{"compound": "Pt₃Ba₃F₁₆", "space_group": "P1̄, #2", "method": "DFT (r2SCAN)", "average volume per atom [Å3/atom]": 15.4}
{"compound": "PbRb", "space_group": "C2/c, #15", "method": "DFT (r2SCAN)", "average volume per atom [Å3/atom]": 46.0, "observed": "PbRb (I41/acd): volume 42.93 Å³/atom (295 K, diffraction)"}
{"compound": "Sr3Ni4O12", "space_group": "P-6m2", "method": "r²SCAN+U", "average volume per atom [Å3/atom]": 12.5}
{"compound": "K2AgVSe4", "space_group": "Fddd", "method": "DFT (PBE)", "average volume per atom [Å3/atom]": 30.2, "observed": "volume 28.67 Å³/atom (diffraction)"}
{"compound": "Pt₂ScSi", "space_group": "Cmcm, #63", "method": "DFT (r2SCAN)", "average volume per atom [Å3/atom]": 15.9}
{"compound": "BaYCuFeO5", "space_group": "P4/nmm", "method": "DFT (r2SCAN)", "average volume per atom [Å3/atom]": 12.7}
{"compound": "Nb₂Zr₅O₁₂", "space_group": "Imm2, #44", "method": "DFT (r2SCAN)", "average volume per atom [Å3/atom]": 13.2}
{"compound": "Ba2InO3I", "space_group": "P4/nmm", "method": "r²SCAN+rVV10", "average volume per atom [Å3/atom]": 21.7}